First-principles data

When Ti6Ga2As (space group P-62m) is calculated with PET-OMAD-S (machine-learned potential), the shear modulus (VRH average) is 46.58 GPa, the Young's modulus (Voigt–Reuss–Hill average) is 123.8 GPa, the elastic constant C<sub>11</sub> is 194.8 GPa, the elastic constant C<sub>12</sub> is 80.68 GPa, the elastic constant C<sub>13</sub> is 108.4 GPa and the elastic constant C<sub>33</sub> is 124.6 GPa.
We ran LDA+SOC on Mg<sub>3</sub>NbN<sub>3</sub> (space group Cmcm, no. 63) and found that its maximum phonon frequency at Γ (simulation cell) is 835.0 1/cm.
We ran SevenNet-l3i5 (machine-learned potential) on Co<sub>2</sub>NbSi<sub>2</sub> (space group I4/mmm, no. 139) (biaxially strained by +0.8% in the (100) plane) and found that its total energy per atom referenced to zero strain is 0.928 meV atom⁻¹ and its mean in-plane normal stress in the tension-positive convention is 1.446 GPa.
When ScRuRh<sub>2</sub>B (space group P4/mmm, no. 123) is calculated with MACE-MPA-0 (machine-learned potential), the E<sub>f</sub> is -0.62 eV per atom.
We ran PET-OMAD-S+D3(BJ) (machine-learned potential) on N (space group C2/c, no. 15) (uniaxially strained by -2% along [001]) (remark: doubtful: it relaxed to a cell whose proportions differ from the given one's by over 8%) and found that its total energy per atom referenced to zero strain is -0.039 meV atom⁻¹ and its uniaxial stress σ (positive in tension) is 0.019 GPa.
We ran r2SCAN on Ta<sub>3</sub>Ru<sub>4</sub>Cu (space group Pmmm, no. 47) (uniaxially strained by +1.5% along [001]) and found that its near-Fermi-level density of states (DOS, window half-width ≈ 0.2 eV) is 0.294 states/eV per atom, its total energy per atom referenced to zero strain is 2.615 meV atom⁻¹ and its uniaxial stress σ (positive in tension) is 3.830 GPa.
When TiMoN (space group Imma) is calculated with PBEsol, the E<sub>f</sub> is -0.96 eV per atom.
When Y<sub>6</sub>InBiO<sub>2</sub> (space group Fm-3m, no. 225) (uniaxially strained by -0.5% along [110]) is calculated with r2SCAN, the average volume per atom is 21.9 Å^3/atom.
When ZrGa<sub>2</sub>Al (space group P4/mmm, no. 123) is calculated with HSE06, the near-Fermi-level density of states (DOS, window half-width ≈ 0.2 eV) is 0.414 states/eV per atom, the shear modulus (VRH average) is 43.06 GPa, the Young's modulus (Voigt–Reuss–Hill average) is 113.4 GPa, the elastic constant C<sub>11</sub> is 145.4 GPa, the elastic constant C<sub>12</sub> is 76.38 GPa and the elastic constant C<sub>13</sub> is 77.81 GPa.
We ran PBEsol on RaSrSTe (space group R3m, no. 160) (+3% strain along [0001], no Poisson relaxation) and found that its minimum optical phonon frequency ω<sub>min</sub> at the Γ point (imaginary modes negative) is 62.60 1/cm, its direction-averaged optical dielectric constant is 5.615, its directionally averaged long-wavelength refractive index is 2.370 and its birefringence n<sub>∥</sub> − n<sub>⊥</sub> relative to the optic axis is 0.011.
When KAgTl<sub>2</sub>O<sub>2</sub> (space group Cm, no. 8) is calculated with DD-RSH-CAM, the theoretical energy band gap is 1.35 eV.
Experiment gives PbO2 (P42/mnm) a volume of 13.88 Å³/atom (diffraction). We ran HISS on β-PbO<sub>2</sub> (space group P4<sub>2</sub>/mnm, no. 136) and found that its average volume per atom is 13.4 Å^3/atom.
When LuScTa<sub>2</sub>O<sub>8</sub> (space group P2, no. 3) is calculated with LDA, the average volume per atom is 11.6 Å^3/atom.
When Au<sub>3</sub>AsSe<sub>4</sub> (space group P-43m, no. 215) is calculated with PBEsol, the average volume per atom is 25.2 Å^3/atom.
When Zr<sub>4</sub>Zn<sub>3</sub>In (space group P4/mmm, no. 123) is calculated with r2SCAN, the near-Fermi-level density of states (DOS, window half-width ≈ 0.2 eV) is 0.683 states/eV per atom.
When CsRbKIrBr<sub>6</sub> (space group F-43m, no. 216) is calculated with PBE0-1/3 (remark: doubtful: the cell and its end members may not have kept one structure), the mixing energy relative to Cs<sub>2</sub>KIrBr<sub>6</sub> and Rb<sub>2</sub>KIrBr<sub>6</sub> in the Fm-3m structure is 0.323 meV atom⁻¹.